Crystal; Space group; Theory; Bulk modulus B [GPa]; lab value
low-temperature TiNaSi₂O₆ pyroxene; -; r²SCAN+U; 118; TiNaSi2O6 (C2/c): bulk modulus 115.9 GPa (single crystal, high-pressure single-crystal X-ray diffraction)
AcH₃F₆; R3m; r²SCAN; 54; -